DFT results

Task: estimate the PBEsol+D3(BJ) result for monoclinic Au2 Ga1 Te3 (Cc).
Answer: density of states within about 0.4 eV of the Fermi energy 0.374 states/eV per atom

Q: What does PBEsol give for tetragonal Co1 Ge2 Ni3 (P4mm) (ε_biax = +0.8% in the (001) plane)?
A: The reflectivity R(λ = 589 nm) is 57.30 %, the refractive index at 589 nm is 3.313, the absorption index k at 589 nm is 3.526, the refractive index at 193 nm is 1.416 and the absorption index k at 193 nm is 2.017.

Task: estimate the r²SCAN result for tetragonal Al6 Cr1 Zr1 (P4/mmm) (remark: doubtful; without LO-TO splitting).
Answer: highest phonon wavenumber at q = 0 (without LO–TO splitting) 363 1/cm

Task: estimate the PBEsol result for monoclinic I1 K1 O3 (P2_1/m).
Answer: volume per atom 18.9 Å^3/atom
In experiments on I1 K1 O3 (P1), the volume is 17.78 Å³/atom (diffraction).

Q: What does r²SCAN give for rhombohedral Ir1 Ni3 Si5 Ti3 (R3m) (+2% biaxial (0001) strain at constant perpendicular cell length)?
A: The average nearest-neighbour interatomic distance is 2.406 Å, the smallest first-neighbour distance of silicon is 2.349 Å and the longest center-to-vertex distance in the Si coordination polyhedron is 3.002 Å.

Q: What does LDA give for trigonal Ni1 O3 Zn2 (P-3m1) (remark: doubtful: it includes the strain energy of another functional's geometry)?
A: The E_f is -1.38 eV atom⁻¹.

Q: What does HSE06 give for cubic Co5 Zr1 (F-43m)?
A: The E_f is -0.20 eV atom⁻¹.

Task: estimate the r²SCAN result for rhombohedral Mg7 S5 Se2 (R-3m) (ε_biax = -2.4% in the (0001) plane).
Answer: mh* (harmonic average over directions) 0.519 m₀, E_strained − E_unstrained 12.09 meV atom⁻¹ and average in-plane stress (σxx + σyy)/2 (tensile > 0) -4.513 GPa

Task: estimate the LDA result for rhombohedral Ag6 Ge1 Rb2 Sn1 (R3m) (remark: doubtful: it includes the strain energy of another functional's geometry).
Answer: E_f 0.07 eV atom⁻¹

Q: What does RPA@r2SCAN give for CN (P63mc)?
A: The energy relative to the Pnnm phase is 1782 meV atom⁻¹.

Q: What does PET-OMAD-S (machine-learned potential) give for trigonal P1 Sb2 Y3 (P-3m1) (ε_biax = +0.75% in the (0001) plane)?
A: The volume per atom is 26.4 Å^3/atom.

Task: estimate the MS2 result for tetragonal Cd1 O3 Sr2 (I4/mmm) (remark: doubtful).
Answer: mh* (harmonic average over directions) 1.421 m₀

Task: estimate the r²SCAN result for Ni3Au2Ga (Cmmm).
Answer: volume per atom 13.3 Å^3/atom

Task: estimate the r2SCAN+rVV10 result for Hf2NbSe3Te3 (P3m1).
Answer: volume per atom 26.7 Å^3/atom

Q: What does PET-MAD-S 1.6 (machine-learned potential) give for tetragonal La2 O2 Y1 (I4/mmm) (+3.6% axial strain in the [100] direction)?
A: The volume per atom is 28.5 Å^3/atom.

Q: What does PBEsol give for TlErS2 (P63/mmc)?
A: The mass density is 7.379 g/cm3, the average nearest-neighbour interatomic distance is 2.816 Å, the a-axis lattice constant is 3.941 Å, the c-axis lattice parameter is 14.58 Å and the mean bond length between the Tl site and its 6 nearest neighbours is 3.156 Å.
When TlErS2 (alpha-NaFeO2 type, R-3m) is measured, the density is 6.9 g/cm³.